Simulation summary

r2SCAN meta-GGA gives Y2MoO5 (space group C2/m) a V/N of 13.2 Å³ per atom.

r2SCAN+U+rVV10 gives ZrSnGeO6 (space group P42nm) a V/N of 11.3 Å³ per atom.

r2SCAN meta-GGA predicts that Cs2BaBr4 (space group I-42d) has a V/N of 39.8 Å³ per atom.

r2SCAN meta-GGA gives Mn3RuIr2Si3 (space group Amm2) a V/N of 13.9 Å³ per atom.

r2SCAN meta-GGA predicts that Li3Te2 (space group P4/nmm) has a V/N of 23.7 Å³ per atom.

r2SCAN meta-GGA predicts that Ca2GaSnN3 (space group P4/nmm) has a V/N of 15.5 Å³ per atom.

r2SCAN+U predicts that Y2AgNiO5 (space group P3) has a V/N of 13.3 Å³ per atom.

r2SCAN meta-GGA gives La3B2 (space group P4/mbm) a V/N of 25.2 Å³ per atom.

r2SCAN meta-GGA predicts that BaFe2O4 (barium monoferrite) (space group I41/a) has a V/N of 13.6 Å³ per atom. Measurements on BaFe2O4 (Cmc21) find a volume of 15.47 Å³/atom (diffraction).

r2SCAN+U gives Sc2V3O6 (space group Pnma) a V/N of 11.1 Å³ per atom.

r2SCAN+rVV10 gives NiSc2Se5 (space group P-3m1) a V/N of 21.7 Å³ per atom.

r2SCAN meta-GGA gives Ba2Nb2O5 (space group Cmcm) a V/N of 15.2 Å³ per atom.

r2SCAN+rVV10 gives tetragonal thallium indium selenide a V/N of 27.9 Å³ per atom. Experiment gives it a volume of 27.90 Å³/atom (diffraction).

r2SCAN meta-GGA gives LiAg2VO4 (space group P-1) a V/N of 13.5 Å³ per atom.

r2SCAN+rVV10 gives TmWO3(PO4) (space group P21/c) a V/N of 12.6 Å³ per atom.

r2SCANh predicts that Cs2BiCu3S4 (space group C2/m) has a V/N of 26.2 Å³ per atom.

r2SCAN+U gives CoPtGa2O6 (space group C2/c) a V/N of 11.1 Å³ per atom.

r2SCAN meta-GGA gives Os3IrB4 (space group P-6m2) (NSP calculation) a V/N of 10.4 Å³ per atom.

r2SCAN meta-GGA predicts that AlHf2O3 (space group Amm2) has a V/N of 15.0 Å³ per atom.

HSEsol gives double perovskite cesium sodium indium chloride a V/N of 28.8 Å³ per atom.

r2SCAN meta-GGA predicts that rutile manganese(IV) oxide has a V/N of 9.2 Å³ per atom. In the lab, it shows a volume of 9.26 Å³/atom (diffraction).

r2SCAN meta-GGA gives Zn3WO5 (space group Pmc21) a V/N of 11.2 Å³ per atom.

r2SCAN meta-GGA gives Ag3ScGeO5 (space group P21/c) a V/N of 13.4 Å³ per atom.

r2SCAN meta-GGA predicts that Cr5B2 (space group Cmmm) (no spin) has a V/N of 9.6 Å³ per atom.

r2SCAN+U gives SrZnNiO3 (space group C2/m) a V/N of 12.1 Å³ per atom.

r2SCAN meta-GGA gives Sr2Al2O5 (space group P-1) a V/N of 14.7 Å³ per atom.

r2SCAN meta-GGA gives LaYIrO5 (space group C2/m) a V/N of 14.3 Å³ per atom.

r2SCAN+rVV10 gives Ag4NiTe4 (space group P21/c) a V/N of 22.8 Å³ per atom.

r2SCAN+U predicts that BiWO4 (space group C2/m) has a V/N of 13.5 Å³ per atom.

r2SCAN meta-GGA predicts that TiV3Ru8SnGe3 (space group Pm-3m) has a V/N of 13.9 Å³ per atom.

r2SCAN meta-GGA gives CoRh2 (space group P63/mmc) a V/N of 13.0 Å³ per atom.

r2SCAN meta-GGA predicts that La2Ge2VN5 (space group Cc) (no spin) has a V/N of 15.6 Å³ per atom.